First-principles data

| crystal | space group | case | method | remark | result | experiment |
|---|---|---|---|---|---|---|
| BaIr2As2 | I4/mmm | - | MACE-MPA-0 (machine-learned potential) | without LO-TO splitting | highest-frequency Γ mode without LO–TO splitting 219 cm⁻¹ | - |
| monoclinic Y₂FeC₂ | C2/m, monoclinic | (001) slab, film thickness 11.3 Å | r²SCAN | - | surface energy 1.94 J/m^2 | - |
| rhombohedral WPd₄ | R3̄m, rhombohedral | (101̄1) slab, film thickness 9.5 Å | HSE12s | - | workfunction 4.66 eV | - |
| chalcopyrite MgSiAs₂ | - | Zn_Si, 1-in-10 replacement | N12 | - | theoretical widest band gap in the vicinity of the Fermi level 1.097 eV; theoretical occupied-unoccupied gap 0.000 eV | undoped MgSiAs2 (I-42d): band gap = 1.83 eV |
| L10 VIr | P4/mmm | Pt substituting for Ir, 1 in 16 | r²SCAN | - | lattice parameter a 2.736 Å; unit-cell edge length c 3.652 Å; mean dopant–neighbour distance over the 12 closest atoms 2.713 Å; change in cell volume per atom 0.193 % | - |
| orthorhombic ZnSiN₂ | - | vanadium at the Si position, 1-in-8 replacement | HSE12 | - | theoretical widest band gap in the vicinity of the Fermi level 3.412 eV; theoretical occupied-unoccupied gap 3.412 eV; total magnetic moment per cell 1 μ_B; largest local spin magnetic moment μ_spin 0.833 μ_B | - |
| monoclinic Y₃CoTe | P2₁/m, monoclinic | (110) slab, film thickness 10.4 Å | DFT-LDA | - | workfunction 3.45 eV | - |
| tetragonal Ca₅Mg₄Y | P4/mmm, tetragonal | neutral V_Ca (site 3 of 3), 40-site supercell, all Δμ = 0 relative to the elemental phases | HSE | doubtful: it includes the strain energy of another functional's geometry | ΔE_f 1.43 eV | - |
| cubic TaIr₇ | Fm3̄m, cubic | neutral Cᵢ, periodic cell with 32 atoms | HSE | - | DOS within ~0.4 eV of E_F 0.525 states/eV per atom | - |
| tetragonal TiTaNbRh | P4mm, tetragonal | (110) slab, film thickness 4.5 Å | mBEEF | doubtful: it includes the strain energy of another functional's geometry | surface energy 2.18 J/m^2 | - |
| orthorhombic Ga₃NPAs | Imm2, orthorhombic | (100) slab, film thickness 3.7 Å | GGA-PBEsol | - | theoretical bandgap 0.47 eV | - |
| tetragonal CaRhSi | P4/nmm, tetragonal | - | r²SCAN | - | DOS within ~0.2 eV of E_F 0.451 states/eV per atom | - |
| MoPd2 | R-3m | (0001) surface, 20.2 Å film | r²SCAN | - | mean distance to the closest neighbouring atom 2.729 Å; slab thickness between the outermost nuclei 17.98 Å; shortest interatomic distance d_min 2.713 Å | - |
| tetragonal TiTa₂Nb₃Ru₆ | I4mm, tetragonal | neutral V_Ta (next to 1 Nb, 8 Ru, 4 Ta and 1 Ti), 24-site supercell, all Δμ = 0 relative to the elemental phases | PET-OMAD-S (machine-learned potential) | - | ΔE_f 1.81 eV | - |
| monoclinic InGa₄AlSb₆ | P2, monoclinic | - | r2SCANh | - | theoretical widest band gap in the vicinity of the Fermi level 0.962 eV; theoretical occupied-unoccupied gap 0.962 eV | - |
| orthorhombic Mo₁₂Ir₂PtAl | Pmm2, orthorhombic | neutral Ir_Mo (next to 3 Ir, 10 Mo and 1 Pt), 32-site supercell, all Δμ = 0 relative to the elemental phases | PET-MAD-S 1.6 (machine-learned potential) | - | ΔE_f 0.08 eV | - |
| orthorhombic K₃Na₂I₅ | Immm, orthorhombic | (010) slab, film thickness 10.3 Å | HSE12s | doubtful: it includes the strain energy of another functional's geometry | surface energy 0.08 J/m^2 | - |
| tetragonal WZnAl₂ | I4̄m2, tetragonal | - | r²SCAN | - | DOS within ~0.2 eV of E_F 0.124 states/eV per atom | - |
| trigonal HfNbCN | P3m1, trigonal | - | HSE | - | DOS within ~0.4 eV of E_F 0.250 states/eV per atom | - |
| monoclinic CaNb₂O₆ | C2/m, monoclinic | - | r2SCAN+D3(BJ)-ATM | - | ΔE_f -3.12 eV atom⁻¹ | CaNb2O6 (Pbcn): formation enthalpy = -2664 kJ/mol (powder, 298.15 K) |
| tetragonal NiSn₄ | P4/nbm, tetragonal | (100) slab, film thickness 12.5 Å | HSE03 | - | workfunction 4.20 eV | - |
| hexagonal Mn₆Ga₅ | P6₃/mmc, hexagonal | neutral Hᵢ, periodic cell with 44 atoms | r²SCAN | - | maximum atomic displacement in the host lattice 0.202 Å | - |
| orthorhombic TiPt₂Ga | Pmmn, orthorhombic | neutral Ti_Pt, periodic cell with 32 atoms | r2SCAN+SOC | - | DOS within ~0.4 eV of E_F 0.564 states/eV per atom | - |
| trigonal InGeTe₃ | P3̄1m, trigonal | freestanding sheet, thickness of 4 layers | DFT-LDA | - | VBM depth below vacuum 5.36 eV | - |
| FeSi2 | - | (110) film, about 8 Å thick, with Co for the outermost Fe | DFT-LDA | - | workfunction 4.92 eV | - |
| PtIn6 | P4/mmm | Co substituting for Pt, 1 in 4 | HSE | - | substitutional energy 2.48 eV | - |
| InAu5Sb2 | P21/m | - | PET-OMAD-S (machine-learned potential) | - | VRH shear modulus G 12.70 GPa; Young's modulus E in the Hill approximation 36.06 GPa; Poisson's ratio (Voigt–Reuss–Hill average) 0.420; longitudinal sound speed in the polycrystalline material 2.652 km/s; v_t (polycrystal) 0.985 km/s; θ_D from elastic constants 120.1 K | - |
| Ta11TiSn2Pb2 | C2 | - | r²SCAN | - | ΔE_f 0.04 eV atom⁻¹ | - |
| Zr2Co2Sn | - | (100) film, about 11 Å thick (on the ordered crystal's own axes), with Ir for the outermost Co | GGA-PBEsol | - | workfunction 3.66 eV | - |
| trigonal TiSnPt₂S₈ | P3m1, trigonal | neutral V_Pt (site 2 of 2), periodic cell with 36 atoms | PBEsol0 | - | total magnetic moment per cell 2 μ_B; largest local spin magnetic moment μ_spin 0.394 μ_B | - |
| TiPtTe4 | P-3m1 | neutral Te vacancy (next to 3 Pt), 24-atom cell | r2SCAN+D3(BJ) | - | avg. 1NN radial relaxation around the defect (+ outward, − inward) 0.089 Å; maximum atomic displacement in the host lattice 0.089 Å | - |
| tetragonal In₂ScAg₃ | P4/mmm, tetragonal | - | r²SCAN | - | atomic volume 20.3 Å³/atom | - |